{"formula": "monoclinic HfO2", "sg": "P21/c", "case": "+4.5% shear strain between [010] and [001]", "experiment": "unstrained HfO2 (monoclinic, P21/c): smallest direct gap 5.61 eV (powder, 300 K, diffuse reflectance)", "xc": "LMBJ", "calculated direct band gap [eV]": 6.057}
{"formula": "carbon disulphide", "sg": "Cmce, orthorhombic", "case": "at 3 GPa", "xc": "HLE16", "calculated direct band gap [eV]": 3.042}
{"formula": "Ba3In2O6", "sg": "I4/mmm, tetragonal", "case": "-2.4% biaxial strain in the (001) plane", "xc": "DFT-HSE06", "calculated direct band gap [eV]": 3.160, "median optical transition energy E_med [eV]": 9.700}
{"formula": "mercury indium selenide", "sg": "I-4, tetragonal", "experiment": "band gap 1.45 eV", "xc": "HSE06@PBE", "calculated direct band gap [eV]": 1.297}
{"formula": "MgZn3O4", "sg": "Pm, monoclinic", "experiment": "MgZn3O4 (alloy, P63mc): band gap 3.83 eV (film, optical absorption)", "xc": "GW (G0W0 from PBE)", "calculated direct band gap [eV]": 2.587}
{"formula": "C4H4N6S2", "sg": "C2/c, monoclinic", "case": "at 8 GPa", "xc": "HSE06+D3(BJ)", "remark": "doubtful: the cell isn't fully relaxed", "calculated direct band gap [eV]": 4.713, "directionally averaged hole effective mass (harmonic mean) [m₀]": 1.826}
{"formula": "Li2SiTe3", "sg": "Imm2, orthorhombic", "xc": "DFT-r2SCAN", "calculated direct band gap [eV]": 0.481}
{"formula": "Rb3Cs3Cd6AsP5", "sg": "P31m", "xc": "MS0", "calculated direct band gap [eV]": 0.492}
{"formula": "CoTeBr", "sg": "P2_1/m, monoclinic", "xc": "DFT-HSE06", "calculated direct band gap [eV]": 1.616}
{"formula": "gallium monosulfide", "sg": "R-3m, rhombohedral", "case": "+2.4% uniaxial strain along [11-20], other dimensions held", "experiment": "GaS (3-layer polytype, R-3m): band gap 2.55 eV (film, room-temperature photoluminescence)", "xc": "DFT-r2SCAN", "calculated direct band gap [eV]": 1.879}
{"formula": "HfZrSn2O8", "sg": "P422, tetragonal", "xc": "DFT-PBEsol", "calculated direct band gap [eV]": 3.012}
{"formula": "MoSiGe", "sg": "P3_212, trigonal", "xc": "DFT-HSE06", "calculated direct band gap [eV]": 0.966}
{"formula": "moganite (silicon dioxide)", "case": "+1.5% uniaxial strain along [100]", "experiment": "unstrained SiO2 (P42/mnm): optical gap 8.75 eV (single crystal, 290 K, optical absorption threshold)", "xc": "MGGAC", "calculated direct band gap [eV]": 7.240}
{"formula": "HfZr2O6", "sg": "P-3m1, trigonal", "xc": "DFT-HSE06", "calculated direct band gap [eV]": 5.330}
{"formula": "PbMgSe2", "sg": "Amm2", "case": "on the lattice of PbCdSe2", "xc": "GW (G0W0 from r2SCAN)", "calculated direct band gap [eV]": 1.717}
{"formula": "CaAg2SnS4", "sg": "I-42m, tetragonal", "xc": "DFT-r2SCAN", "calculated direct band gap [eV]": 1.444}
{"formula": "PbLa2Nb2O9", "sg": "I4/mmm", "xc": "PBE0", "calculated direct band gap [eV]": 4.088}
{"formula": "C7H3ClN2O2", "sg": "P-1, triclinic", "xc": "SG4", "calculated direct band gap [eV]": 2.733}
{"formula": "zircon-type ScVO4", "sg": "I41/amd", "experiment": "optical gap 3.49 eV (77 K, lowest band of the luminescence excitation spectrum)", "xc": "B1WC", "calculated direct band gap [eV]": 4.078}
{"formula": "cyclododecasulfur (sulphur)", "case": "+3% biaxial strain in the (001) plane", "xc": "r2SCANh", "calculated direct band gap [eV]": 3.311}
{"formula": "LiTaRuSi", "sg": "F-43m, cubic", "xc": "DFT-HSE06", "calculated direct band gap [eV]": 2.288, "directionally averaged hole effective mass (harmonic mean) [m₀]": 0.543}
{"formula": "C2H8N4O3", "sg": "P2_1/c, monoclinic", "xc": "DSH", "calculated direct band gap [eV]": 9.470}
{"formula": "chalcopyrite cadmium germanium diphosphide", "sg": "I-42d, tetragonal", "experiment": "band gap 1.72 eV", "xc": "LAK", "calculated direct band gap [eV]": 1.410}
{"formula": "SnSi4C5", "sg": "P3m1, trigonal", "xc": "GW (G0W0 from r2SCAN)", "calculated direct band gap [eV]": 3.328}
{"formula": "C4H5N3Se5", "sg": "P-1, triclinic", "xc": "r2SCAN+D3(BJ)", "calculated direct band gap [eV]": 1.367}
{"formula": "CH4N2Se", "sg": "P4/nmm, tetragonal", "xc": "HSE06+D3", "calculated direct band gap [eV]": 4.784, "directionally averaged hole effective mass (harmonic mean) [m₀]": 1.656}
{"formula": "LuHfNO2", "sg": "Imma", "xc": "DFT-PBEsol", "calculated direct band gap [eV]": 0.699}
{"formula": "tritantalum pentanitride", "sg": "Cmcm, orthorhombic", "case": "+3% uniaxial strain along [001], other dimensions held", "xc": "HSE12s", "calculated direct band gap [eV]": 2.498}
{"formula": "Ga2Al4P5As", "sg": "Cm, monoclinic", "case": "+1% biaxial strain in the (001) plane", "xc": "DFT (LDA)", "calculated direct band gap [eV]": 1.593}
{"formula": "In3Al4As4P3", "sg": "R3m, rhombohedral", "xc": "DFT-HSE06", "calculated direct band gap [eV]": 1.496}
{"formula": "Na2ZnSiTe4", "sg": "I-4", "xc": "vdW-DF-C09", "calculated direct band gap [eV]": 1.801}
{"formula": "HgS", "sg": "R3m", "experiment": "HgS (P3121): band gap 2.1 eV (red form)", "xc": "DFT-HSE06", "calculated direct band gap [eV]": 0.440}